Calculated properties

- Sn7Te2Cl10(1-10) surface in P1, #1: r2SCAN+rVV10 E_surf 0.18 J/m2
- Na4AgAu in I422, #97: DFT-r2SCAN density ρ 4.29 g/cm^3, energy relative to competing phases 11 meV per atom, E_coh per atom 1.92 eV per atom, D(E_F) 0.31 per eV per atom
- potassium orthostannate in P-1, #2: DFT-r2SCAN atomic volume 20.0 Å3/atom [measured: volume 19.83 Å³/atom (diffraction)]
- Li2Cu7NbV2Te12 in Cmm2, temperature: 600, bands: hse06, carriers: holes, doping: 19: AMSET without the carriers' screening of phonons (r2SCAN's bands fitted to HSE06's, with spin-orbit coupling) hole mobility at 600 K (AMSET) 41 cm2/V·s, AMSET hole mobility along the second-best axis at 600 K 59 cm2/V·s, POP share of the total hole scattering rate at 600 K (pure crystal) 92 %, hole POP scattering rate at 600 K (undoped crystal) 83.7 per ps, AMSET-calculated mobility at 600 K for a hole concentration of 10¹⁹ cm⁻³ 34 cm2/V·s, AMSET-predicted p-type electrical conductivity at a carrier density of 10¹⁹ cm⁻³ and T = 600 K 55 S/cm
- Cu2ZnHfTe4 in P-42m, #111: r2SCAN+rVV10 G 23 GPa, Young's modulus of elasticity 57 GPa
- Ni3ZnAlGe5(121) surface in Immm, #71, treated as non-magnetic: DFT-PBEsol E_surf 1.04 J/m2
- ordered K0.5Na0.5Cu3S2 in R-3m, #166: r2SCAN+rVV10 ΔE_f -0.50 eV per atom
- NaPtHg in F-43m, #216: DFT-r2SCAN magnetic moment per atom 0.00 Bohr magnetons per atom